## ordered ZnSe0.5S0.5 (#115)
r2SCAN results
volume: 21 A^3/atom

## TiV9W2Si4 (#115)
isotropic Eliashberg theory in r2SCAN results
T_c (isotropic Migdal–Eliashberg): 14.0 K

## (001)-oriented Mg2Re4Si5 surface (#72)
r2SCAN results
E_vac − E_F: 4.1 eV

## ordered AgGa0.5Al0.5Te2 (#121)
r2SCAN results
bulk elastic modulus: 47 GPa

## Lu2AlO3(PO4) (Cm)
HSE06 results
calculated smallest valence-to-conduction band separation at the same k-point: 6.27 eV
calculated energy gap including spin-orbit interaction: 6.26 eV
crystallographic density D_x: 6.09 g/cm^3
formation energy with respect to competing phases: 62 meV per atom

## 3R-copper indium oxide, temperature: 300, grain: 50
Boltzmann equation in PET-MAD, on a structure that the potential relaxed and DFT didn't results
ratio of coherences' conductivity κ_C to total lattice thermal conductivity at 300 K (Boltzmann equation, machine-learned force field): 1.00 %
τ_4ph⁻¹/τ_tot⁻¹ for heat-carrying phonons at T = 300 K (machine-learned potential, Boltzmann equation): 7.0 %
thermal-conductivity-weighted median phonon mean free path at 300 K from the BTE with a machine-learning interatomic potential: 68.4 nm
a-axis lattice thermal conductivity at 300 K (BTE, machine-learned potential): 14.73 W/(m·K)
lattice thermal conductivity along the b axis at 300 K from the Boltzmann transport equation with a machine-learning potential: 14.73 W/(m·K)
phonon thermal conductivity along the c axis at 300 K from the BTE with an ML potential: 25.13 W/(m·K)

## Na4Li7MgSn4 (#215)
r2SCAN results
crystallographic density D_x: 3.20 g/cm^3
formation energy with respect to competing phases: 14 meV per atom
cohesive energy per atom: 2.23 eV/atom
density of states at the Fermi energy: 0.38 per eV per atom

## ordered Ge0.75Si0.25O2 (#65)
HSE06 results
magnetic moment per atom: 0.0 μB/atom

## CsSb2O6 (Fd-3m)
r2SCAN+rVV10, from the Fermi surface results
mean intraband plasma frequency: 0.71 eV

## Y2PaTc2 (C2/c)
r2SCAN with the coupling to phonons results
r2SCAN Sommerfeld coefficient: 12.74 mJ/(mol K²)

## (110)-oriented Mo3Si4 surface (#139)
r2SCAN results
E_vac − E_F: 4.3 eV

## Cs2TlSc(BO3)2 (P21), (102) surface
r2SCAN results
remark: perhaps lowered by a distortion
γ_surf: 0.2 J/m^2

## ZnBe4Se5 (#119)
r2SCAN results
crystallographic density D_x: 4.52 g/cm^3
formation energy with respect to competing phases: 17 meV per atom
cohesive energy per atom: 3.83 eV/atom

## layered LiCrO2 (R-3m)
r2SCAN+U results
largest local moment: 2.41 μB
spontaneous magnetization: 0.00 T
magnetic energy difference ΔE = E_other − E_FM (lowest-energy other order): -45 meV per magnetic atom
observed: ordered moment 2.68 μB (for Cr, give or take 0.13)

## Cu2Be5SiO8 (#10), temperature: 300, grain: 20
r2SCAN+U results
phonon thermal conductivity κ_ph in the direction where it is highest, from the Boltzmann equation with r2SCAN+U at 300 K: 14.21 W/(m·K)
orientation-averaged κ_ph at 300 K with all elements monoisotopic (Boltzmann transport, r2SCAN with a Hubbard U correction): 13.43 W/(m·K)
four-phonon contribution to the total scattering rate of heat-carrying phonons at 300 K (BTE, r2SCAN+U): 18.7 %
thermal-conductivity-weighted median phonon mean free path Λ_50 at 300 K (Boltzmann transport, r2SCAN with Hubbard U): 39.1 nm
BTE-calculated LTC along the a axis at 300 K using r2SCAN+U: 14.17 W/(m·K)
r2SCAN+U phonon thermal conductivity in the b direction at 300 K from the Boltzmann transport equation: 13.91 W/(m·K)

## aluminum nitride (AlN) (#31)
r2SCAN results
shear modulus: 126 GPa
Young modulus: 314 GPa
observed: AlN (P63mc): shear modulus 131 GPa (ceramic, average over several tests, plate impact tests), Young's modulus 345 GPa (bulk value)

## AlSi2P (#160), carriers: electrons
PBEsol, with the gap widened to HSE06's results
ε_∞ (scissor-corrected to the HSE06 gap): 9.7
ε_static (E_g widened to the HSE06 value): 10.7

## RaAl12O19 (#186)
r2SCAN results
crystallographic density D_x: 4.68 g/cm^3
formation energy with respect to competing phases: 28 meV per atom
cohesive energy per atom: 6.36 eV/atom

## GaZr2NbO8 (#121)
r2SCAN results
remark: without LO-TO splitting
highest optical phonon frequency at Γ: 737 cm⁻¹

## ZnAl2Zr7N11 (Cm)
r2SCAN results
crystallographic density D_x: 5.89 g/cm^3
formation energy with respect to competing phases: 51 meV per atom
cohesive energy per atom: 6.47 eV/atom
density of states at the Fermi energy: 0.19 per eV per atom

## Sr7LaO8 (#225), spin-orbit: if heavy
phonons alone in r2SCAN, at 300 K results
ρ_ph(300 K): 37.39 μΩ cm
r2SCAN electron mean free path at 300 K, including any spin-orbit correction: 9.7 nm

## AgScSe2 (#156)
r2SCAN results
calculated band gap E_g: 1.4 eV

## KBa2SrTi2Ta2O12 (#115)
r2SCAN, from the Fermi surface results
mean intraband plasma frequency: 2.51 eV

## K6PdH2 (#164)
r2SCAN+rVV10 results
ΔE_f: -0.1 eV/atom

## TiGeO4 (P2/c), temperature: 300
HSE06 results
HSE06 lattice thermal conductivity κ_lat in the c direction at 300 K from the phonon Boltzmann equation: 12.38 W/(m·K)

## ScZr7N8 (#187)
r2SCAN+rVV10 results
shear modulus: 156 GPa
Young modulus: 389 GPa

## Mo3FeNi2C (#227)
r2SCAN results
largest local moment: 2.95 μB
spontaneous magnetization: 0.49 T
abs((N_↑ − N_↓)/(N_↑ + N_↓)) at E_F: 22 %
magnetic energy difference ΔE = E_other − E_FM (lowest-energy other order): 30 meV per magnetic atom

## Sr2Te5Cl2 (#115)
r2SCAN results
spectral width of the transparent region above the lowest plasmon frequency: 0.00 eV
width of the hyperbolic energy window: 2.59 eV
CIE 1976 a,b chroma: 4
L*: 87
a* value: -1
b*: 3

## NaSc4B4O2N (#164)
r2SCAN results
shear modulus: 130 GPa
Young modulus: 307 GPa

## Bi2CdS4 (#166)
r2SCAN+D4 results
magnetic moment per atom: 0.0 μB/atom

## arsenic oxychloride (AsOCl) (#19)
HSE06+D3 results
remark: with a line 86% as strong at 80 cm⁻¹
HSE06 main Raman peak position in the region above 50 cm⁻¹: 351 cm⁻¹

## BiZr3Te2 (P-62m)
r2SCAN results
crystallographic density D_x: 8.19 g/cm^3
formation energy with respect to competing phases: 51 meV per atom
cohesive energy per atom: 4.78 eV/atom
density of states at the Fermi energy: 0.67 per eV per atom